First-principles data

B1 BaS(1 1 0), film thickness 13.7 Å by PBEsol+D3(BJ) → calculated band gap 1.71 eV [observed: bulk BaS (Fm-3m): band gap 4.0 eV]
NbS2, sheet by r2SCAN meta-GGA → calculated band gap 0.00 eV
Ti₂NO (#166) by DFT (PBE) → calculated band gap 0.00 eV
InSb₃Se₂Te₄ (#6), 2D sheet, 1 layer thick by PBE+D3(BJ) → calculated band gap 0.31 eV
LiGaGe(112̄0) (#186), film thickness 8.4 Å by DFT (PBEsol) → calculated band gap 0.00 eV
CsBiO₃ (#221) by PW91 → calculated band gap 0.00 eV
TaP(1 1 0) (#109), film thickness 5.9 Å by DFT (PBEsol) → calculated band gap 0.00 eV [observed: bulk TaP (I41md): band gap 0 eV (metallic, no gap)]
AlInN₂ (#160) by HSE06@PBE → calculated band gap 1.91 eV [observed: Al0.5In0.5N (alloy, wurtzite, P63mc): optical gap 2.56 eV (film, sputtered on sapphire, degenerate n-type 10^20-10^21 cm-3, Burstein-Moss shifted)]